Simulation summary

* LaPO4 (space group P21/c), using the r²SCAN-relaxed structure: r²SCANh calculated minimum direct energy gap 6.87 eV [observed: band gap 8.7 eV]
* orthorhombic I (space group Cmce), lattice parameters and atomic positions from r2SCAN+rVV10: HSE06 calculated minimum direct energy gap 1.97 eV [observed: band gap 1.3 eV]
* antifluorite Li2S (space group Fm-3m): r2SCAN mean atomic volume 15.3 A^3/atom [observed: volume 15.62 Å³/atom (diffraction)]
* cubic Co3O4: vdW-DF3-opt2 elastic stiffness coefficient c33 313 GPa, elastic stiffness coefficient c44 89.9 GPa, elastic stiffness coefficient c66 89.9 GPa
* perovskite ZrBaS3 (space group Pnma): r²SCAN+D3 calculated minimum direct energy gap 1.34 eV [observed: band gap 1.78 eV (powder, diffuse reflectance)]
* AuCdCsS2 (space group Cmme): HSE06 calculated minimum direct energy gap 3.53 eV
* anti-CdI2-type Ta2C: optB88-vdW mean atomic volume 13.9 A^3/atom [observed: volume 13.77 Å³/atom (293 K, diffraction)]
* ZnS2 (space group Pa-3): B3LYP calculated minimum direct energy gap 3.12 eV
* beta-BeI2: PET-OMat (a learned potential that was trained on PBE), at its own relaxed structure and not DFT's heat of formation -0.58 eV atom⁻¹ [observed: BeI2 (phase not stated): formation enthalpy -192.5 kJ/mol (298.15 K)]
* Fe2P-type Pt2Ge: PET-OMATPES (a learned potential that was trained on r²SCAN), at its own relaxed structure and not DFT's mean atomic volume 15.5 A^3/atom
* hexagonal close-packed Mg: HSEsol lattice constant a 3.197 angstrom, length of lattice vector c 5.091 angstrom [observed: a = 3.2, c = 5.2 Å (hcp, 298 K)]
* NaBO2 (space group R-3c): PBE lattice constant a 11.988 angstrom, length of lattice vector c 6.602 angstrom [observed: a = 11.94, c = 6.49 Å]
* Ta (space group Im-3m): r²SCAN+D3 mean atomic volume 17.8 A^3/atom [observed: volume 18.06 Å³/atom (diffraction)]
* In2Zn3S6 (space group P3m1): revTPSS heat of formation -0.59 eV atom⁻¹
* Ba2GdInTe5 (space group Cmc21): AM05 Gd spin moment 6.89 Bohr magnetons
* IrSe2 (space group Pnma): PBEsol lattice constant a 20.914 angstrom, b lattice parameter 3.760 angstrom [observed: a = 20.94, b = 3.74, c = 5.93 Å (diffraction, on the paper's own axes)]